Calculated properties

Within r²SCAN+rVV10, AlRbTe2 [I4/mcm] is found to have a volume per atom of 34 A^3/atom.

InPd4Ba2Ge3 [P-4m2] was studied in DFT (r2SCAN), where its volume per atom equals 22 A^3/atom.

ULiNa2Cl6 [R3] was studied in r²SCAN+U, where its volume per atom equals 26 A^3/atom.

Within DFT (r2SCAN), KNa2SbF6 [R3] is found to have a volume per atom of 15 A^3/atom.

Within DFT (r2SCAN), MgNiRhGe [F-43m] is found to have a volume per atom of 13 A^3/atom.

AuLaTe2 [Pbcm] was studied in r²SCAN+rVV10, where its volume per atom equals 29 A^3/atom.

Within DFT (r2SCAN), CoMnB2 [Pmn21] is found to have a volume per atom of 8 A^3/atom.

IrRh3Y2Ge4 [P-4m2] was studied in DFT (r2SCAN), where its volume per atom equals 17 A^3/atom.

Within DFT (r2SCAN), ZnCuNi [Imm2] is found to have a volume per atom of 12 A^3/atom.

Zr6CrSn2 [P-62m] was studied in DFT (r2SCAN), where its volume per atom equals 22 A^3/atom.

Within DFT (r2SCAN), Cm(SO4)F [Pnma] is found to have a volume per atom of 14 A^3/atom.

Within r²SCAN+rVV10, C13H9NO2 [P21] is found to have a volume per atom of 9 A^3/atom.

Within r²SCAN+rVV10, BeLaRbSe3 [Cmcm] is found to have a volume per atom of 30 A^3/atom.

Ga6Mg5Sc [Immm] was studied in DFT (r2SCAN), where its volume per atom equals 18 A^3/atom.

Within DFT (r2SCAN), PdIn4 [I4/mmm] is found to have a volume per atom of 25 A^3/atom.

Within DFT (r2SCAN), La5Ru2Pt2 [Cmce] is found to have a volume per atom of 25 A^3/atom.

AlSrGeF [P4/nmm] was studied in DFT (r2SCAN), where its volume per atom equals 20 A^3/atom.

Within r²SCAN+rVV10, PbLa2Sb [Cmcm] is found to have a volume per atom of 34 A^3/atom.

NaCsGeF6 [Pbcm] was studied in DFT (r2SCAN), where its volume per atom equals 16 A^3/atom.

AmCuTlSe3 [Cmcm] was studied in r²SCAN+rVV10, where its volume per atom equals 26 A^3/atom.

Within DFT (r2SCAN), Ni3MnY2As4 [P-4m2] is found to have a volume per atom of 16 A^3/atom.

InAuMg5 [P4/mmm] was studied in DFT (r2SCAN), where its volume per atom equals 22 A^3/atom.

SnScCuTe3 [Pnma] was studied in r²SCAN+rVV10, where its volume per atom equals 26 A^3/atom.

HfSm3Na3S8 [R-3m] was studied in DFT (r2SCAN), where its volume per atom equals 25 A^3/atom.

Within DFT (r2SCAN), Pb12Ta9O20F29 [I4/m] is found to have a volume per atom of 15 A^3/atom. When Pb12Ta9O20F29 (I4/m) is measured, the volume is 14.68 Å³/atom (diffraction).

SnPd4Sc [C2/m] was studied in DFT (r2SCAN), where its volume per atom equals 16 A^3/atom.

Within DFT (r2SCAN), AgMgHg2F8 [P-1] is found to have a volume per atom of 14 A^3/atom.

Within DFT (r2SCAN), Mg2RhIn3 [P63/mmc] is found to have a volume per atom of 21 A^3/atom.

MgAgIn [P-62m] was studied in DFT (r2SCAN), where its volume per atom equals 20 A^3/atom.

Rb2Pb2Ti2O7 [P-3m1] was studied in DFT (r2SCAN), where its volume per atom equals 20 A^3/atom.

Within DFT (r2SCAN), LaPt5Ge2 [Immm] is found to have a volume per atom of 18 A^3/atom.

MoHf4Ge3 [I4/mcm] was studied in DFT (r2SCAN), where its volume per atom equals 18 A^3/atom.